Simulation summary

| Compound | Symmetry | System | Theory | Remark | Result | measured |
|---|---|---|---|---|---|---|
| GeSiN2O | Cm | - | GGA-PBE | - | theoretical energy gap 3.55 eV | - |
| ordered Ge0.5Si0.5O2(100) slab | Cmmm | 15.3 Å film | MACE-MPA-0 (machine-learned potential) | - | surface energy γ 1.13 J/m^2 | - |
| rock-salt AlAs | Fm-3m | - | LDA (VWN) | - | D(E) averaged from about 0.2 eV below to about 0.2 eV above EF 0.412 states/eV per atom; average Fermi velocity 7.494 10⁵ m/s | - |
| Cd5S3Se2 | R3m | (11-20) surface, 8.5 Å film | Stillinger-Weber (force field) | - | surface energy γ 0.85 J/m^2 | - |
| BN | Fmm2 | 2D slab, 2 layers | r²SCAN | - | conduction band minimum below the vacuum level 1.31 eV | BN (cubic, F-43m): electron affinity = -0.3 eV |
| Zr2InC MAX phase | P63/mmc | Ga substituting for In, 1 in 8 | GGA-PBEsol | - | D(E) averaged from about 0.4 eV below to about 0.4 eV above EF 0.343 states/eV per atom | - |
| ordered In0.5Ga0.5Sb | P3m1 | - | PET-OMAD-S (machine-learned potential) | - | atomic volume 31.5 Å³/atom | - |
| Hg3S2Se | Cm | - | Stillinger-Weber (force field) | - | atomic volume 26.1 Å³/atom | - |
| LiBGeO4 | I-4 | (100) surface, 11.4 Å film | HSE06@PBE | - | theoretical Eg (direct) 5.261 eV | - |
| ordered SnS0.75Se0.25 | Pm | 2D slab, 2 layers | DFT-LDA | - | theoretical Eg (direct) 0.912 eV | SnS0.75Se0.25 (alloy, orthorhombic, Pnma): smallest direct gap = 1.2 eV (film, UV-Vis transmission) |
| HfSSe | - | neutral V_Se in a sheet, 36-atom cell | HSE | doubtful: the k-mesh, or the interpolation on it, may be too coarse | E_vac − E_VBM 4.81 eV | - |
| 4H hexagonal Ag(0001) slab | - | 7.0 Å film | SCC-DFTB (tight binding) | - | D(E) averaged from about 0.2 eV below to about 0.2 eV above EF 0.375 states/eV per atom | - |
| trigonal SbI3 | - | Pb_Sb, under -0.5% of biaxial strain in the (0001) plane, 1 in 8 | DFT-LDA | - | theoretical widest gap in the density of states around EF 1.960 eV; theoretical energy of the lowest unoccupied state relative to the highest occupied state 0.000 eV | undoped SbI3 (R-3): band gap = 2.2 eV |
| Bi2FeAlO6 | R3 | Zn substituting for Fe, 1 in 4 | GGA-PBEsol | not the ground state | lattice parameter along the a axis 5.468 Å; c 13.51 Å; average of the 6 shortest interatomic distances from the doping site 2.106 Å; relative change in volume per atom -0.543 % | - |
| SrCa2La | P4/mmm | - | GGA-PBEsol | - | bulk modulus B0 20 GPa | - |
| GaSBr | Pmmn | - | HSE06@PBE | - | theoretical energy gap 2.22 eV | - |
| rutile ZnF2 | P42/mnm | (110) surface, 13.3 Å film | GGA-PBE | - | E_vac − E_VBM 8.15 eV | - |
| CdSb-type ZnAs(100) slab | - | 8.6 Å film | GGA-PBE | - | surface energy γ 0.42 J/m^2 | - |
| 2H-MoTe2 | - | 2D slab, 3 layers | SCAN | - | conduction band minimum below the vacuum level 3.96 eV | MoTe2 (P63/mmc): electron affinity = 4.14 eV (film, 5.6 nm, UPS valence edge combined with the Tauc gap) |
| SnPb2Mg3Se6(010) slab | C2/m | 18.5 Å film | revTPSS | doubtful: it includes the strain energy of another functional's geometry | surface energy γ 0.52 J/m^2 | - |
| ordered Al0.5Ga1.5O3 | Cm | - | MS2 | doubtful: it includes the strain energy of another functional's geometry | ΔEf -2.13 eV atom⁻¹ | - |
| Cd2Hg2ZnTe5 | Cm | Sb_Cd (site 2 of 2), 1 in 6 | GGA-PBEsol | - | theoretical energy of the lowest unoccupied state relative to the highest occupied state 0.000 eV | - |
| TiNiGe2 | Pmn21 | - | PET-OMat-S (machine-learned potential) | - | ΔEf -0.32 eV atom⁻¹ | - |
| OsSbSe(001) slab | P21/c | 8.8 Å film | HSEsol | - | theoretical energy gap 0.00 eV | - |
| Al2S3(10-11) slab | R-3c | 5.0 Å film | PBE+D3 | - | E_vac − E_VBM 6.02 eV | - |
| GeCSi2O8 | C2 | - | GGA-PBE | - | hole effective mass mh* harmonically averaged over directions 2.790 m₀; mixing energy relative to GeSiO4 and CSiO4 in the C2221 structure 27.96 meV per atom | - |
| zinc-blende AlP(110) slab | F-43m | 3.9 Å film | r2SCAN+D3(BJ) | - | E_vac − E_VBM 6.30 eV | - |
| rock-salt NaH | - | - | GGA-PBE | - | lattice parameter along the a axis 4.830 Å; ρ_calc 1.415 g/cm3; mean nearest-neighbour distance 2.415 Å; separation of the closest pair of atoms 2.415 Å | a = 4.879 Å (fcc), density = 1.36 g/cm³ (rock-salt) |
| ordered Cd0.5Zn0.5Cl2 | C2/m | 2D slab, 1 layer | PBE+D3(BJ) | - | theoretical energy gap 4.10 eV | - |
| Mo4SeS3Te4 | - | 2D slab | PET-MAD-S 1.6 (machine-learned potential) | - | ΔEf -0.55 eV atom⁻¹ | - |
| ordered Ge0.75Si0.25(10-10) slab | P63mc | 7.0 Å film, hydrogen-capped | GGA-PBE | - | conduction band minimum below the vacuum level 3.57 eV | - |
| In2Ga3AlN6 | P3m1 | Se_N (site 3 of 6), 1 in 24 | MACE-MPA-0 (machine-learned potential) | - | substitution energy 1.34 eV | - |